At the WC level, FeCuSeTe (R3m, No. 160) shows a net spin moment of 0.7 μB/atom.
At the DFT (PBE) level, a nanosheet of VSSe (with the lattice vectors of MoSSe) shows a net spin moment of 0.3 μB/atom.
According to DFT (r2SCAN), SnGeS3Se (Ima2, No. 46) ((001)-plane biaxial strain: +3%, cell clamped out of plane) has a ΔE vs. the undeformed cell of 13.06 meV per atom and an average in-plane stress (tensile positive) of 3.025 GPa.
According to WC, L21 InCu2La (uniaxial strain ε = -4.5% along [111]) (remark: without LO-TO splitting) has a highest optical phonon frequency at Γ of 186 cm^-1.
At the PBE+D3(BJ) level, MgSO4 (Cmcm) (+5.4% shear strain between [010] and [100]) (remark: doubtful) shows a harmonic mean of the directional hole effective masses of 1.938 m_0.
According to MACE-MPA-0 (machine-learned potential), HfTe2 (Fd-3m, No. 227) has a volume of 33 Å3/atom.
At the PBE0 level, In3Ga2P2As3 (R3m) (at 3 GPa) shows a theoretical minimum direct band gap of 1.508 eV.
At the LAK level, Ti2WHfSi4 (Pm, No. 6) (remark: doubtful: it includes the strain energy of another functional's geometry) shows an E_form of -0.5 eV atom⁻¹.
According to DFT (PBEsol), CsRbSnI6 (F-43m) has an E_form of -1.1 eV atom⁻¹.
According to PBE+D3(BJ), β-InSe (pressurized to 1.5 GPa) has a volume of 28 Å3/atom.
According to DFT (PBE), Al3GaN4 (Pm, No. 6) (uniaxial strain ε = -2% along [100]) has a volume of 11 Å3/atom.
At the DFT (LDA) level, ZrTiO4 (Cm) (+1% biaxial strain in the (001) plane) shows a theoretical energy band gap of 2.4 eV. When unstrained ZrTiO4 (alloy, Pbcn) is measured, the band gap is 3.65 eV (diffuse reflectance at room temperature).
According to PBE+U, Sr2RuCrO6 (I4/m) has a length of lattice vector a of 5.579 Å and a unit cell dimension c of 7.909 Å.
According to DFT (PBE), monoclinic Li2SO4 (uniaxial strain ε = -3% along [010]) has a ΔE vs. the undeformed cell of 2.245 meV per atom and a uniaxial normal stress (compression negative) of -1.708 GPa.
According to DFT (PBE), SnSi2O6 (C2) has a length of lattice vector a of 9.363 Å, a lattice parameter b of 4.964 Å, a unit cell dimension c of 5.766 Å, a density of 3.357 g/cm^3, a nearest-neighbor distance averaged over all atoms of 1.669 Å and a lattice parameter β (conventional cell) of 90.74 deg.
At the DFT (PBE) level, AgBaAs (P63/mmc, No. 194) (uniaxial strain ε = -1.5% along [0001]) shows an average transverse strain of 0.267 %.